{"formula": "AlP2Sb", "sg": "Cm", "xc": "PBEsol", "calculated density [g/cc]": 3.763, "average nearest-neighbor distance [Å]": 2.414, "lattice parameter along the a axis [Å]": 14.13, "b-axis length [Å]": 3.908, "cell parameter along the c axis [Å]": 10.24, "β (conventional cell) [deg]": 99.36}
{"formula": "Ga3AlP2As2", "sg": "Cm", "xc": "PBE", "remark": "doubtful", "total (electronic + ionic) dielectric constant": 13.6}
{"formula": "Ni2Cu", "sg": "I4/mmm", "xc": "EAM (force field)", "V/N [Å^3/atom]": 13.9}
{"formula": "Ce2CoZrO6", "sg": "Fm-3m", "xc": "MACE-MPA-0 (machine-learned potential)", "V/N [Å^3/atom]": 13.1}
{"formula": "MgO6Zn5", "sg": "C222", "case": "uniaxial strain ∥ [001]: +3%", "xc": "PBEsol", "lattice parameter along the a axis [Å]": 4.500, "b-axis length [Å]": 13.50, "cell parameter along the c axis [Å]": 4.696, "calculated density [g/cc]": 5.206, "average nearest-neighbor distance [Å]": 1.974, "shortest bond length from Mg to its first coordination sphere [Å]": 1.970}
{"formula": "HfN2Si", "sg": "P4/mmm", "xc": "WC", "D(E) averaged from about 0.2 eV below to about 0.2 eV above E_F [states/eV per atom]": 0.400, "⟨v_F⟩ [10⁵ m/s]": 7.453}
{"formula": "Mo2RhPt", "sg": "Pmm2", "xc": "PBEsol", "V/N [Å^3/atom]": 14.7}
{"formula": "diiridium phosphide", "sg": "Fm-3m", "xc": "r²SCAN", "ΔE_f [eV atom⁻¹]": -0.47}
{"formula": "baddeleyite-type TiO2", "sg": "P21/c", "experiment": "TiO2 (P42/mnm): highest zone-centre phonon = 828 cm⁻¹ (300 K, polarised Raman)", "xc": "PBE", "remark": "without LO-TO splitting", "maximum zone-center phonon frequency (no LO-TO splitting) [cm-1]": 761}
{"formula": "Ag2CuSn", "sg": "P3m1", "case": "at 5 GPa", "xc": "r²SCAN", "remark": "doubtful", "⟨v_F⟩ [10⁵ m/s]": 9.657}
{"formula": "MgZnO2", "sg": "Pmn21", "case": "-1% biaxial strain in the (001) plane", "xc": "PBE", "V/N [Å^3/atom]": 12.2}
{"formula": "ordered Pd2Ge0.75Si0.25", "sg": "Pmm2", "xc": "MACE-MPA-0 (machine-learned potential)", "remark": "without LO-TO splitting", "maximum zone-center phonon frequency (no LO-TO splitting) [cm-1]": 310}